We ran PBE on Hf3Pd (space group P63/mmc) (at 5 GPa) and found that its mean atomic volume is 19.4 Å^3/atom.
We ran PBEsol on Fe3Mn2Ni7 (space group Fmmm, no. 69) (-1% (001) biaxial strain) and found that its mean atomic volume is 10.7 Å^3/atom.
We ran PBEsol on As4CdGeN2 (space group P-6m2, no. 187) and found that its mean atomic volume is 16.5 Å^3/atom.
We ran SevenNet-0 (machine-learned potential) on Ge2N3O4Sc3 (space group I-4m2, no. 119) and found that its mean atomic volume is 10.8 Å^3/atom.
When AlAs2In3P2 (space group R3m, no. 160) is calculated with SevenNet-l3i5 (machine-learned potential), the mean atomic volume is 26.4 Å^3/atom.
We ran r2SCAN on CaCuH3 (space group Pm-3m, no. 221) and found that its mean atomic volume is 9.3 Å^3/atom.
When Cu4O8SiSn (space group P2/m, no. 10) (-3% (001) biaxial strain) is calculated with PBE, the mean atomic volume is 10.3 Å^3/atom.
We ran PBE on NiPdRu6Si4 (space group Pm, no. 6) (-2.25% (001) biaxial strain) and found that its mean atomic volume is 12.9 Å^3/atom.
We ran PBEsol on Cd3Ga2Pt3 (space group Pmm2, no. 25) (P = 16 GPa) and found that its mean atomic volume is 15.1 Å^3/atom.
We ran LDA on BiBrNi2 (space group R-3m, no. 166) (P = 2 GPa) and found that its mean atomic volume is 17.0 Å^3/atom.
We ran PBE on rutile-type silicon(IV) oxide and found that its mean atomic volume is 8.0 Å^3/atom. When SiO2 (P42/mnm) is measured, the volume is 7.75 Å³/atom (diffraction).
When As5Ga3In3Sb (space group Pm, no. 6) is calculated with PBE, the mean atomic volume is 27.7 Å^3/atom.
When GeSSe (space group P2/m, no. 10) is calculated with PBE+D3(BJ), the mean atomic volume is 20.9 Å^3/atom.
We ran PBEsol on In2Mg5 (space group C2/m, no. 12) (+2% (100) biaxial strain) and found that its mean atomic volume is 23.1 Å^3/atom.
When O6SnSrTi2 (space group P4mm, no. 99) is calculated with PBE, the mean atomic volume is 13.4 Å^3/atom.
We ran LDA on B2NSb (space group P-6m2, no. 187) and found that its mean atomic volume is 17.0 Å^3/atom.
When antiperovskite AlNSc3 is calculated with r2SCAN, the mean atomic volume is 17.2 Å^3/atom.
We ran PBEsol on Au7Pd2Sn3 (space group P3m1, no. 156) and found that its mean atomic volume is 17.9 Å^3/atom.
When KLaO6TiZr (space group I-4, no. 82) (+1.5% (001) biaxial strain) is calculated with PBEsol, the mean atomic volume is 12.9 Å^3/atom.
When HfN4Ti3 (space group Cmmm, no. 65) is calculated with GFN1-xTB (tight binding), the mean atomic volume is 9.3 Å^3/atom.
We ran PBE on Hf3NbO8 (space group Pmm2) and found that its mean atomic volume is 11.1 Å^3/atom.
We ran PET-MAD-S 1.6 (machine-learned potential) on Al2LaO6Y (space group I-42m, no. 121) ([100] axis strained uniaxially by -1.2%) and found that its mean atomic volume is 10.4 Å^3/atom.
When δ-molybdenum mononitride (space group P6_3mc, no. 186) (+2% (0001) biaxial strain) is calculated with MACE-MPA-0 (machine-learned potential), the mean atomic volume is 10.2 Å^3/atom. As measured, unstrained MoN (P63mc) has a volume of 10.01 Å³/atom (diffraction).
We ran PBEsol on Au2P2Y (space group I4/mmm, no. 139) and found that its mean atomic volume is 18.2 Å^3/atom.